DFT results

According to LDA, CdTi2C (R-3m) has an electronic density of states near the Fermi level (within about 0.4 eV) of 0.559 states/eV per atom.
According to LDA, Cr3Si-type Mo3Si has an electronic density of states near the Fermi level (within about 0.4 eV) of 0.489 states/eV per atom.
According to r²SCAN, SrCaNb2O6 (P4/mmm) (superlattice with a 1 + 1 repeat) has an electronic density of states near the Fermi level (within about 0.4 eV) of 0.253 states/eV per atom.
According to r²SCAN, orthorhombic PtSi (Pnma) has an electronic density of states near the Fermi level (within about 0.4 eV) of 0.228 states/eV per atom.
At the GGA-PBEsol level, PtTe (P6_3/mmc) shows an electronic density of states near the Fermi level (within about 0.4 eV) of 0.546 states/eV per atom.
According to rev-vdW-DF2, TaSnS3Se (Pmc2_1) has an electronic density of states near the Fermi level (within about 0.4 eV) of 0.331 states/eV per atom.
According to r2SCAN+SOC, Mg4Ru2CuAg (P4/mmm) (superlattice with a 1 + 1 repeat) has an electronic density of states near the Fermi level (within about 0.4 eV) of 0.462 states/eV per atom.
According to rMS-RPBEl, ordered Hf1.5Ti1.5Al (P2_1/m) (superlattice with a 2 + 2 repeat) has an electronic density of states near the Fermi level (within about 0.4 eV) of 0.901 states/eV per atom.
At the r²SCAN level, BaAg2Sb2 (I4/mmm) shows an electronic density of states near the Fermi level (within about 0.4 eV) of 0.336 states/eV per atom.
According to GGA-PBEsol, PtMn4 (I4/m) (remark: not the ground state; doubtful) has an electronic density of states near the Fermi level (within about 0.4 eV) of 1.459 states/eV per atom.
At the HSE06 level, LuScNAs (P2/m) (superlattice with a 1 + 1 repeat) shows an electronic density of states near the Fermi level (within about 0.4 eV) of 0.134 states/eV per atom.
At the HSE06 level, Pt5Sn (Cmmm) shows an electronic density of states near the Fermi level (within about 0.4 eV) of 0.604 states/eV per atom.
According to WC, ZrCuSiP (P4/nmm) has an electronic density of states near the Fermi level (within about 0.4 eV) of 0.196 states/eV per atom.
According to r²SCAN, NbMnNi2 (I4/mmm) has an electronic density of states near the Fermi level (within about 0.4 eV) of 0.677 states/eV per atom, a spin polarisation of the electronic states near the Fermi level of -49.04 % and a maximum local spin moment of 3.064 μB.
According to r²SCAN, C54-TiSi2 has an electronic density of states near the Fermi level (within about 0.4 eV) of 0.338 states/eV per atom, a G_VRH of 122.6 GPa, an E_VRH of 288.8 GPa, a Poisson's ratio (Hill) of 0.178, a longitudinal wave speed cL in a polycrystal of 8.708 km/s and a transverse acoustic velocity vT in polycrystalline form of 5.452 km/s. In the lab, it shows a shear modulus of 116.9 GPa (single crystal, Hill average of Nakamura's measured elastic constants), a Young's modulus of 258.9 GPa (293 K), a Poisson's ratio of 0.24, a longitudinal speed of sound of 8.63 km/s (at room temperature, from the elastic constants, on a single crystal) and a transverse speed of sound of 5.345 km/s (single crystal, Hill average of Nakamura's measured single-crystal elastic constants).
At the HSE06 level, Mg2LiY (P4/mmm) (superlattice with a 1 + 1 repeat) shows an electronic density of states near the Fermi level (within about 0.4 eV) of 0.612 states/eV per atom, a G_VRH of 18.26 GPa, an E_VRH of 46.16 GPa, a Poisson's ratio (Hill) of 0.264, a longitudinal wave speed cL in a polycrystal of 4.818 km/s and a transverse acoustic velocity vT in polycrystalline form of 2.728 km/s.
At the r²SCAN level, Ti5Cr (P-62m) shows an electronic density of states near the Fermi level (within about 0.4 eV) of 1.224 states/eV per atom, a spin polarisation of the electronic states near the Fermi level of 16.13 % and a maximum local spin moment of 3.297 μB.
According to GGA-PBEsol, Zr2Pd4ZnGa (P-6m2) (superlattice with a 2 + 2 repeat) has an electronic density of states near the Fermi level (within about 0.4 eV) of 0.565 states/eV per atom.
At the GGA-PBEsol level, HfFeZn2Ag2 (Imm2) (superlattice with a 1 + 1 repeat) shows an electronic density of states near the Fermi level (within about 0.4 eV) of 0.772 states/eV per atom, a spin polarisation of the electronic states near the Fermi level of -67.63 %, a G_VRH of 57.72 GPa, an E_VRH of 151.2 GPa, a maximum phonon frequency at Γ (simulation cell) of 328.8 cm⁻¹ and a maximum local spin moment of 2.499 μB.
According to GGA-PBEsol, Hf2InC (R-3m) has an electronic density of states near the Fermi level (within about 0.4 eV) of 0.277 states/eV per atom.
At the SG4 level, ordered Mg0.5Cd0.5Te (P-6m2) (superlattice with a 2 + 2 repeat) shows an electronic density of states near the Fermi level (within about 0.4 eV) of 0.175 states/eV per atom.
According to r²SCAN, Mo4IrRhCo2 (P4/mmm) (superlattice with a 1 + 1 repeat) has an electronic density of states near the Fermi level (within about 0.4 eV) of 0.625 states/eV per atom.
At the r2SCAN+rVV10 level, TaWRu4In2 (P-3m1) (superlattice with a 3 + 3 repeat) shows an electronic density of states near the Fermi level (within about 0.4 eV) of 0.777 states/eV per atom.
At the LDA level, Ca2La2Zn2Al (R-3m) (superlattice with a 2 + 2 repeat) shows an electronic density of states near the Fermi level (within about 0.4 eV) of 1.074 states/eV per atom.